Ge3 Si1 (P3m1, no. 156) by GFN1-xTB (tight binding) -> calculated minimum direct band gap 0.328 eV
S1 Se3 W2 (C2/m, no. 12) by GFN1-xTB (tight binding) -> calculated minimum direct band gap 1.679 eV
Cd1 Pb1 Te2 (P3m1, no. 156), lattice fixed to that of CdHgTe₂ by B3LYP -> calculated minimum direct band gap 2.102 eV
alpha-cristobalite SiO₂ (P4₁2₁2, no. 92) by r²SCAN+rVV10 -> calculated minimum direct band gap 6.360 eV [experimental value: SiO2 (P42/mnm): optical gap 8.75 eV (single crystal, 290 K, optical absorption threshold)]
Mn1 P1 S3 (C2/m, no. 12), ε_biax = -1.6% in the (001) plane by rev-vdW-DF2 -> calculated minimum direct band gap 0.964 eV [experimental value: unstrained Mn1 P1 S3 (monoclinic, C2/m): optical gap 3.0 eV]
Al2 As1 P1 (P3m1, no. 156), ε_biax = -2% in the (0001) plane by HSE06@PBE -> calculated minimum direct band gap 2.867 eV
Ge1 O8 Ti3 (Cm, no. 8) by PBEsol -> calculated minimum direct band gap 2.606 eV
Se3 Te1 W2 (P-3m1, no. 164) by HSE06@PBE -> calculated minimum direct band gap 1.422 eV
Bi2 Ge1 Se2 Te2 (Imm2, no. 44) by RPBE (remark: doubtful: the gap is so narrow that the bands may be crossed or inverted) -> calculated minimum direct band gap 0.060 eV
Ge2 Mg1 O4 Zn1 (Pm, no. 6) by LDA -> calculated minimum direct band gap 2.325 eV
Al1 B1 N2 (Cm, no. 8), at 12 GPa by rev-vdW-DF2 -> calculated minimum direct band gap 2.417 eV
Mg1 O5 Zn4 (Cm, no. 8) by HSE06@PBE -> calculated minimum direct band gap 2.901 eV [experimental value: Zn0.8Mg0.2O (alloy, Fm-3m): smallest direct gap 4.73 eV (film, abstract says band gap)]